crystal	theory	volume per atom [Å3/atom]	lab value
E-phase TiNiSi	PET-OMat-S (machine-learned potential)	13	volume = 13.19 Å³/atom (diffraction)